Simulation summary

- B2 TiOs in Pm3̄m: r2SCAN volume 14.6 Å³ per atom [experiment: volume = 14.47 Å³/atom (diffraction)]
- zinc-blende aluminium phosphide, at 1.5 GPa: GW (G0W0@PBEsol) theoretical smallest direct gap 4.254 eV [experiment: AlP (zincblende, F-43m) at ambient pressure: smallest direct gap = 3.62 eV (300 K, excitonic gap, photoluminescence)]
- bcc chromium metal: LDA density of states within about 0.4 eV of the Fermi level 0.736 states/eV per atom
- c-boron phosphide, -4.5% biaxial strain in the (111) plane, other dimensions held: GW (G0W0@PBEsol) theoretical smallest direct gap 3.614 eV [experiment: BP (F-43m): smallest direct gap = 4.25 eV (film, photo- and electroreflectance)]
- rhombohedral zinc germanium nitride in R3̄m, +1.2% biaxial strain in the (0001) plane: PBEsol longitudinal speed of sound in a polycrystal 6.709 km/s, transverse speed of sound in a polycrystal 3.595 km/s, elastic Debye temperature 561.2 K
- cubic Ni₃ZnN in Pm3̄m: PBEsol volume 10.2 Å³ per atom
- K2PdC2 in P-3m1, +1.5% uniaxial strain along [0001], other dimensions held: PET-OMAD-S (machine-learned potential) energy relative to the unstrained cell 4.132 meV/atom, uniaxial stress, positive in tension 3.660 GPa
- delta-HAlO₂ in Pmn2₁, +1.5% biaxial strain in the (001) plane: PBEsol hole mass (harmonic mean over directions) 1.096 m_e, shear modulus (Hill average) 141.2 GPa, Young's modulus (Hill average) 327.9 GPa, energy relative to the unstrained cell 3.905 meV/atom, mean in-plane stress, positive in tension 6.062 GPa [experiment: unstrained HAlO2 (Pmn21): shear modulus = 145.2 GPa (single crystal, Brillouin scattering)]
- hexagonal LiAuGe in P6₃/mmc: PBEsol density 9.407 g/cm³, mean distance to the nearest neighbour 2.663 Å, lattice constant a 4.412 Å, lattice constant c 5.792 Å, mean distance from the Au site to its 7 nearest neighbours 2.756 Å
- antifluorite lithium selenide in Fm3̄m, +1.6% uniaxial strain along [001], other dimensions held: r2SCAN mean electron mass 0.38 electron masses
- ScInN2 in P4/mmm, at 12 GPa: LDA hole mass (harmonic mean over directions) 0.484 m_e
- cubic palladium in Fm3̄m: r2SCAN elastic constant C44 61.36 GPa, Drude plasma energy (mean over directions) 7.294 eV, resistivity times mean free path, ρλ (mean over directions) 4.502 10⁻¹⁶ Ω m², Poisson's ratio (Hill average) 0.401, longitudinal speed of sound in a polycrystal 4.481 km/s, transverse speed of sound in a polycrystal 1.825 km/s [experiment: C44 = 71.7 GPa (single crystal), plasma energy = 6.5 eV (crystalline, Drude range up to 0.16 eV, damping 0.16 eV, optical), Poisson's ratio = 0.39 (fcc), longitudinal speed of sound = 4.68 km/s, transverse speed of sound = 1.958 km/s (298 K, quasi-isotropic)]
- cubic lithium antimonide in Fm3̄m, +1.6% biaxial strain in the (001) plane: MS2 mean electron mass 0.36 electron masses
- tetragonal YGaN₂ in P4̄m2, -3% biaxial strain in the (001) plane, other dimensions held: r2SCAN theoretical smallest direct gap 2.386 eV
- trigonal Al₃P₂Sb in P3m1: HSE06@PBE theoretical band gap 0.80 eV
- zinc-blende gallium(III) phosphide in F4̄3m, at 1 GPa: GFN1-xTB (tight binding) volume 22.2 Å³ per atom [experiment: GaP (F-43m) at ambient pressure: volume = 20.24 Å³/atom (diffraction)]